DFT results

When zinc blende ZnS (F-43m) (pressure: 9 GPa) is calculated with DFT-PBEsol, the lattice parameter a is 5.190 Å, the mass density is 4.629 g/cm3, the mean nearest-neighbour distance is 2.247 Å, the d_min(Zn–first shell) is 2.247 Å, the maximum first-shell bond length around zinc is 2.247 Å and the ΔV/V is -8.735 %. Experiment gives ZnS (cubic, F-43m) at ambient pressure a = 5.41 Å (300 K). Experiment gives ZnS (sphalerite, F-43m) at ambient pressure a density of 4.09 g/cm³.
We ran DFT-r2SCAN on LiAuSn (P63/mmc) and found that its lattice parameter a is 4.686 Å, its c is 6.105 Å, its mass density is 9.227 g/cm3 and its mean nearest-neighbour distance is 2.821 Å. Measurements on it find a = 4.671, c = 6.037 Å (diffraction).
When ZnO (pressure: 12 GPa) is calculated with DFT-PBEsol, the lattice parameter a is 3.157 Å, the c is 5.096 Å, the mass density is 6.144 g/cm3, the mean nearest-neighbour distance is 1.924 Å, the d_min(Zn–first shell) is 1.924 Å and the maximum first-shell bond length around zinc is 1.931 Å. Experiment gives ZnO (wurtzite, P63mc) at ambient pressure a = 3.249, c = 5.204 Å. Experiment gives ZnO (zincite, P63mc) at ambient pressure a density of 5.6 g/cm³.
When ordered Ga0.5Al0.5P (P3m1) is calculated with DFT-PBEsol, the lattice parameter a is 3.847 Å, the c is 6.333 Å, the mass density is 3.245 g/cm3 and the mean nearest-neighbour distance is 2.360 Å.
We ran DFT-PBEsol on Ru (pressure: 3 GPa) and found that its lattice parameter a is 2.682 Å, its c is 4.240 Å, its mass density is 12.71 g/cm3, its mean nearest-neighbour distance is 2.625 Å, its d_min(Ru–first shell) is 2.625 Å and its maximum first-shell bond length around ruthenium is 2.682 Å. Experimentally, Ru (hcp, P63/mmc) at ambient pressure has a density of 12.41 g/cm³ (298 K). Experimentally, Ru (hexagonal, P63/mmc) at ambient pressure has a = 2.706, c = 4.281 Å.
We ran DFT-PBEsol on GaSb and found that its lattice parameter a is 6.112 Å, its mass density is 5.571 g/cm3 and its mean nearest-neighbour distance is 2.646 Å. When GaSb (F-43m) is measured, a = 6.096 Å (zincblende, 298 K) and the density is 5.6137 g/cm³ (single crystal, 298 K).
We ran DFT-PBEsol on PbTiO3 (P4mm) and found that its lattice parameter a is 3.872 Å, its c is 4.178 Å, its mass density is 8.035 g/cm3, its mean nearest-neighbour distance is 1.998 Å, its d_min(Pb–first shell) is 2.516 Å and its maximum first-shell bond length around lead is 2.777 Å. In experiments on it, a = 3.902, c = 4.143 Å (tetragonal perovskite) and the density is 7.9 g/cm³ (single crystal).
We ran DFT-r2SCAN on RbO3Br (R3m) (-0.5% (0001) biaxial strain) and found that its lattice parameter a is 6.165 Å, its c is 8.104 Å, its mass density is 3.985 g/cm3, its d_min(Rb–first shell) is 3.050 Å and its maximum first-shell bond length around rubidium is 3.123 Å. As measured, unstrained RbO3Br (R3m) has a = 6.218, c = 8.099 Å (298 K, X-ray powder diffraction).
When CrB-type CaSi is calculated with DFT-PBEsol, the lattice parameter a is 4.469 Å, the unit-cell parameter b is 10.66 Å, the c is 3.864 Å, the mass density is 2.459 g/cm3, the mean nearest-neighbour distance is 2.739 Å and the d_min(Ca–first shell) is 3.048 Å. Measurements on it find a = 4.59, b = 10.795, c = 3.91 Å (diffraction, on the paper's own axes) and a density of 2.39 g/cm³ (orthorhombic, 298 K).
We ran DFT-PBEsol on LiIrGa2 (Fm-3m) (pressure: 12 GPa) and found that its lattice parameter a is 5.873 Å, its mass density is 11.10 g/cm3, its mean nearest-neighbour distance is 2.543 Å, its d_min(Ga–first shell) is 2.543 Å, its maximum first-shell bond length around gallium is 2.543 Å and its ΔV/V is -6.951 %. As measured, LiIrGa2 (Fm-3m) at ambient pressure has a = 6.004 Å (diffraction).
We ran DFT-PBEsol on Ti2InC MAX phase (pressure: 5 GPa) and found that its lattice parameter a is 3.076 Å, its c is 13.85 Å, its mass density is 6.512 g/cm3, its mean nearest-neighbour distance is 2.306 Å, its d_min(In–first shell) is 2.954 Å and its maximum first-shell bond length around indium is 3.076 Å. As measured, Ti2InC (MAX phase, P63/mmc) at ambient pressure has a = 3.13, c = 14.06 Å. As measured, Ti2InC (P63/mmc) at ambient pressure has a density of 6.2 g/cm³ (theoretical density from lattice parameters).
We ran DFT-PBEsol on YB6 (Pm-3m) (at 2.5 GPa) and found that its lattice parameter a is 4.057 Å, its mass density is 3.824 g/cm3, its mean nearest-neighbour distance is 1.807 Å, its d_min(Y–first shell) is 2.980 Å, its maximum first-shell bond length around yttrium is 2.980 Å and its ΔV/V is -1.367 %. Experimentally, YB6 (CaB6 type, Pm-3m) at ambient pressure has a = 4.08 Å. Experimentally, YB6 (Pm-3m) at ambient pressure has a density of 3.7 g/cm³.
We ran DFT-PBEsol on Cu3Au-type PtCu3 (pressure: 12 GPa) and found that its lattice parameter a is 3.603 Å, its mass density is 13.69 g/cm3, its mean nearest-neighbour distance is 2.548 Å, its d_min(Pt–first shell) is 2.548 Å, its maximum first-shell bond length around platinum is 2.548 Å and its ΔV/V is -5.152 %. In experiments on PtCu3 (ordered Cu3Au type, Pm-3m) at ambient pressure, a = 3.682 Å.
When wurtzite BP (pressure: 3 GPa) is calculated with DFT-PBEsol, the lattice parameter a is 3.164 Å, the c is 5.251 Å, the mass density is 3.047 g/cm3, the mean nearest-neighbour distance is 1.943 Å, the d_min(B–first shell) is 1.943 Å and the maximum first-shell bond length around boron is 1.964 Å. Measurements on BP (F-43m) at ambient pressure find a density of 2.89 g/cm³.
When galena (PbS) (Fm-3m) (started as rocksalt) is calculated with DFT-PBEsol, the lattice parameter a is 5.902 Å, the mass density is 7.731 g/cm3, the mean nearest-neighbour distance is 2.951 Å and the minimum Pb–neighbor distance d_min is 2.951 Å. As measured, it has a = 5.93 Å (single crystal, 300 K) and a density of 7.59 g/cm³ (galena).
We ran DFT-PBEsol on B32 LiZn and found that its lattice parameter a is 6.056 Å, its mass density is 4.326 g/cm3 and its mean nearest-neighbour distance is 2.622 Å. In experiments on it, a = 6.234 Å (B32).
We ran DFT-PBEsol on magnesite (MgCO3) (R-3c) and found that its lattice parameter a is 4.648 Å, its c is 14.88 Å, its mass density is 3.016 g/cm3, its mean nearest-neighbour distance is 1.454 Å, its d_min(C–first shell) is 1.293 Å and its maximum first-shell bond length around carbon is 1.293 Å. Experimentally, it has a = 4.636, c = 15.017 Å (calcite structure, powder, 300 K, energy-dispersive XRD) and a density of 3 g/cm³ (magnesite, 288 to 293 K).
When beta1-Cu3Al (pressure: 20 GPa) is calculated with DFT-r2SCAN, the lattice parameter a is 5.585 Å, the mass density is 8.298 g/cm3, the mean nearest-neighbour distance is 2.418 Å, the d_min(Al–first shell) is 2.418 Å, the maximum first-shell bond length around aluminum is 2.418 Å and the ΔV/V is -9.861 %. Measurements on Cu3Al (β1, BiF3 type, Fm-3m) at ambient pressure find a = 5.84 Å (listed for 300-600 C).
We ran DFT-r2SCAN on ordered Ge0.25Si0.75 (P3m1) and found that its lattice parameter a is 3.866 Å, its c is 6.392 Å, its mass density is 3.149 g/cm3 and its mean nearest-neighbour distance is 2.369 Å.
We ran DFT-PBEsol on hcp Re (+2.4% (0001) biaxial strain) and found that its lattice parameter a is 2.817 Å, its c is 4.369 Å, its mass density is 20.60 g/cm3, its mean nearest-neighbour distance is 2.723 Å, its d_min(Re–first shell) is 2.723 Å and its maximum first-shell bond length around rhenium is 2.817 Å. Experimentally, unstrained Re (hcp, P63/mmc) has a = 2.761, c = 4.458 Å (293 K). Experimentally, unstrained Re (hexagonal close-packed, P63/mmc) has a density of 21.04 g/cm³.
We ran DFT-PBEsol on TaRu2Al (P4/mmm) and found that its lattice parameter a is 3.085 Å, its c is 6.042 Å, its mass density is 11.85 g/cm3 and its mean nearest-neighbour distance is 2.645 Å.
We ran DFT-PBEsol on wurtzite BeO (-1% (0001) biaxial strain) and found that its lattice parameter a is 2.668 Å, its c is 4.392 Å, its mass density is 3.068 g/cm3, its mean nearest-neighbour distance is 1.634 Å, its d_min(O–first shell) is 1.634 Å and its maximum first-shell bond length around oxygen is 1.652 Å. In the lab, unstrained BeO (hexagonal, P63mc) shows a = 2.7, c = 4.384 Å. In the lab, unstrained BeO (α, P63mc) shows a density of 3.01 g/cm³.
We ran DFT-PBEsol on Nb (pressure: 20 GPa) and found that its lattice parameter a is 3.171 Å, its mass density is 9.680 g/cm3, its mean nearest-neighbour distance is 2.746 Å, its d_min(Nb–first shell) is 2.746 Å, its maximum first-shell bond length around niobium is 2.746 Å and its ΔV/V is -8.845 %. Experiment gives Nb (Im-3m) at ambient pressure a = 3.294 Å. Experiment gives Nb (bcc, Im-3m) at ambient pressure a density of 8.6 g/cm³ (293 K).
We ran DFT-PBEsol on rock salt RbBr (Fm-3m) and found that its lattice parameter a is 6.848 Å, its mass density is 3.421 g/cm3 and its mean nearest-neighbour distance is 3.424 Å. In experiments on it, a = 6.854 Å (298 K) and the density is 3.349 g/cm³ (NaCl structure, 298 K, X-ray density, X-ray diffraction).
We ran DFT-PBEsol on LaIrSi3 (I4mm) and found that its lattice parameter a is 4.256 Å, its c is 9.817 Å, its mass density is 7.757 g/cm3 and its mean nearest-neighbour distance is 2.526 Å. In the lab, it shows a = 4.278, c = 9.831 Å (BaNiSn3-type tetragonal, 300 K, powder neutron diffraction).
We ran DFT-r2SCAN on ordered Sn0.5Ge0.25Si0.25 (P-4m2) (+1% uniaxial strain parallel to [001]) and found that its lattice parameter a is 4.281 Å, its c is 6.121 Å, its mass density is 5.005 g/cm3, its mean nearest-neighbour distance is 2.624 Å, its d_min(Ge–first shell) is 2.647 Å and its maximum first-shell bond length around germanium is 2.647 Å.
When hcp Pb is calculated with DFT-r2SCAN, the lattice parameter a is 3.483 Å, the c is 5.922 Å, the mass density is 11.06 g/cm3 and the mean nearest-neighbour distance is 3.483 Å. Experiment gives it a = 3.48, c = 5.59 Å (diffraction). Experiment gives Pb (Fm-3m) a density of 11.3 g/cm³ (300 K).
When MgGeN2 (P3m1) (+0.75% (0001) biaxial strain) is calculated with DFT-PBEsol, the lattice parameter a is 3.233 Å, the c is 5.355 Å, the mass density is 4.281 g/cm3, the mean nearest-neighbour distance is 1.882 Å, the d_min(Mg–first shell) is 1.995 Å and the maximum first-shell bond length around magnesium is 2.152 Å. Experiment gives unstrained MgGeN2 (Pna21) a density of 4.41 g/cm³ (X-ray density, X-ray powder diffraction).
We ran DFT-PBEsol on AlAs and found that its lattice parameter a is 5.685 Å, its mass density is 3.684 g/cm3, its mean nearest-neighbour distance is 2.462 Å and its mean nearest-neighbour (NN) distance of aluminum for a coordination number of 4 is 2.462 Å. In the lab, AlAs (F-43m) shows a = 5.661 Å (powder, Debye-Scherrer X-ray diffraction) and a density of 3.76 g/cm³ (zincblende, calculated from lattice parameter).
We ran rev-vdW-DF2 on BN (Fmm2) (pressure: 2 GPa) and found that its lattice parameter a is 2.510 Å, its unit-cell parameter b is 6.306 Å, its c is 4.338 Å, its mass density is 2.400 g/cm3, its mean nearest-neighbour distance is 1.447 Å and its d_min(B–first shell) is 1.447 Å. Measurements on BN (cubic, F-43m) at ambient pressure find a density of 3.48 g/cm³ (theoretical full density).
When AlB2-type VB2 (P6/mmm) is calculated with DFT-PBEsol, the lattice parameter a is 2.981 Å, the c is 2.987 Å, the mass density is 5.242 g/cm3 and the mean nearest-neighbour distance is 1.907 Å. Experiment gives it a = 3, c = 3.1 Å (hexagonal) and a density of 5.05 g/cm³.
We ran DFT-PBEsol on beta-LiAg (Pm-3m) and found that its lattice parameter a is 3.105 Å, its mass density is 6.366 g/cm3, its mean nearest-neighbour distance is 2.689 Å, its d_min(Li–first shell) is 2.689 Å and its maximum first-shell bond length around lithium is 2.689 Å. In the lab, it shows a = 3.168 Å (CsCl type) and a density of 5.99 g/cm³ (CsCl type).